Calculated properties

| formula | space group | expt. | theory | K<sub>0</sub> [GPa] |
|---|---|---|---|---|
| Cu7S3Cl4 | P3m1 | - | DFT-r2SCAN | 39 |
| VMg<sub>2</sub>LaN<sub>4</sub> | P3<sub>1</sub>21, no. 152 | - | DFT-r2SCAN | 115 |
| MgSc<sub>3</sub>B<sub>8</sub> | P6/mmm, no. 191 | - | DFT-r2SCAN | 185 |
| Al<sub>3</sub>La<sub>2</sub>O<sub>6</sub>N | P-42<sub>1</sub>m, no. 113 | - | DFT-r2SCAN | 136 |
| Pt<sub>4</sub>BeS<sub>5</sub> | P4<sub>2</sub>/m, no. 84 | - | DFT-r2SCAN | 125 |
| AcP | Fm-3m, no. 225 | - | DFT-r2SCAN | 70 |
| SnBaRb<sub>2</sub>Te<sub>4</sub> | P2<sub>1</sub>2<sub>1</sub>2<sub>1</sub>, no. 19 | - | r²SCAN+rVV10 | 18 |
| SnGaBaCsTe<sub>4</sub> | P2<sub>1</sub>/c, no. 14 | - | r²SCAN+rVV10 | 20 |
| MoO<sub>3</sub>-II | P2<sub>1</sub>/m, no. 11 | - | r²SCAN+U | 43 |
| CaPr2Ni2 | P-6m2 | - | DFT-r2SCAN | 35 |
| SrNb2V2O11 | Cc | - | DFT-r2SCAN | 59 |
| AlLiTe<sub>2</sub> | I-42d, no. 122 | - | r²SCAN+rVV10 | 32 |
| CdI2-type ZrTe<sub>2</sub> | - | - | r²SCAN+D4 | 24 |
| WTaB<sub>2</sub> | Imma, no. 74 | Ta0.5W0.5B (alloy, Cmcm): bulk modulus 337 GPa (radial X-ray diffraction in a diamond-anvil cell) | DFT-r2SCAN | 329 |
| IrRu<sub>2</sub> | Cmcm, no. 63 | IrRu2 (alloy, P63/mmc): bulk modulus 316 GPa (X-ray diffraction in a diamond anvil cell) | DFT-PBEsol | 362 |
| MgTiIr2 | Fm-3m | - | DFT-r2SCAN | 215 |